First-principles data

When monoclinic CrW2 [C2/m] is calculated with r2SCAN, the E_form is 0.2 eV/atom. When hexagonal MnCoGe [P63/mmc] (+1.6% biaxial strain in the (10-10) plane) is calculated with r2SCAN, the V/N is 13 Å^3/atom. When orthorhombic AuBi [Cmcm] is calculated with BEEF-vdW, the DOS within ~0.2 eV of EF is 0.516 states/eV per atom and the mean Fermi speed is 6.974 10⁵ m/s. We ran PBEsol on tetragonal Cs2GeCl5I [I4mm] and found that its C13 is 7.84 GPa, its C33 is 13.49 GPa, its C44 is 7.37 GPa, its Poisson's ratio (Voigt–Reuss–Hill average) is 0.263, its polycrystalline longitudinal sound velocity is 2.259 km/s and its isotropic aggregate VS is 1.281 km/s. We ran optPBE-vdW on Cd2STe [I-42d] and found that its V/N is 31 Å^3/atom. We ran PBEsol on tetragonal Ir2PdAl3 [P4/mmm] (remark: without LO-TO splitting) and found that its ω_max(Γ) is 416 cm⁻¹. When Pd2HfGe2 [I4/mmm] is calculated with PBEsol (remark: doubtful: the cell is unstable against strain in DFT), the C11 is 68.28 GPa, the C12 is 246.1 GPa, the C13 is 145.8 GPa, the C33 is 236.6 GPa and the C44 is 27.28 GPa. When trigonal HfZr2S4Se2 [P-3m1] is calculated with HSE06+SOC, the calculated electronic band gap is 1.1 eV. In experiments on GaN (P63mc) at ambient pressure, the volume is 11.52 Å³/atom (diffraction). We ran r2SCAN on zincblende GaN [F-43m] (at p = 3 GPa) and found that its V/N is 11 Å^3/atom. When FeCuN [P4/nmm] (at 12 GPa) is calculated with r²SCAN-L, the magnetization M is 0.7 μB per atom. When tetragonal GdCuMnGe2 [I-4m2] is calculated with N12, the V/N is 17 Å^3/atom. We ran HSE06 on orthorhombic ordered Ta0.25Nb0.75 [Cmcm] and found that its E_form is 0.0 eV/atom. We ran r2SCAN on trigonal GaAl2BAs4 [P3m1] and found that its lowest optical phonon frequency at Γ (imaginary shown as negative) is 57.80 cm⁻¹, its κl,avg (300 K) is 21.01 W/(m·K), its basal-plane (⊥ c) lattice thermal conductivity at T = 300 K is 22.77 W/(m·K), its c-axis lattice thermal conductivity at 300 K is 17.49 W/(m·K) and its lattice thermal conductivity (κxx + κyy + κzz)/3 at 300 K with one isotope per element is 21.23 W/(m·K). When monoclinic ScCo2Cd [C2/m] is calculated with r²SCAN+rVV10, the calculated electronic band gap is 0.0 eV. When rhombohedral SnHgS2 [R3m] is calculated with PET-OMAD-S (machine-learned potential), the V/N is 25 Å^3/atom. When CsVN2 [Fd-3m] is calculated with r2SCAN, the lowest optical phonon frequency at Γ (imaginary shown as negative) is 91.30 cm⁻¹. When orthorhombic ordered In0.75Al0.25P0.75As0.25 [Amm2] is calculated with r²SCAN+SOC, the calculated electronic band gap is 1.3 eV. When rhombohedral Li4BaSb2 [R-3m] is calculated with PET-OMAD-S (machine-learned potential), the lowest optical phonon frequency at Γ (imaginary shown as negative) is 61.03 cm⁻¹. We ran HSE06 on CuAlI4 [I-4] and found that its highest zone-center phonon frequency of the computed cell is 347.6 cm⁻¹. We ran PBEsol on LaSb2O4Br [P4/mmm] and found that its Debye characteristic temperature from elastic data is 310.0 K. We ran HSE06 on cubic LaPdSb [F-43m] and found that its calculated electronic band gap is 0.6 eV. We ran HSE06 on tetragonal PtZn2Ga [P4/mmm] and found that its DOS within ~0.2 eV of EF is 0.185 states/eV per atom. We ran PET-OMAD-S (machine-learned potential) on Tl2Ga2AlSb5 [R3m] and found that its Hill-averaged shear modulus GH is 18.75 GPa, its Hill-averaged Young's modulus is 49.12 GPa, its C11 is 71.30 GPa, its C12 is 28.59 GPa, its C13 is 27.30 GPa and its C33 is 79.19 GPa. We ran r²SCAN+D3(BJ) on monoclinic SrV2O6 [C2/m] (biaxially strained by +0.8% in the (010) plane) (remark: without LO-TO splitting) and found that its ω_max(Γ) is 929 cm⁻¹.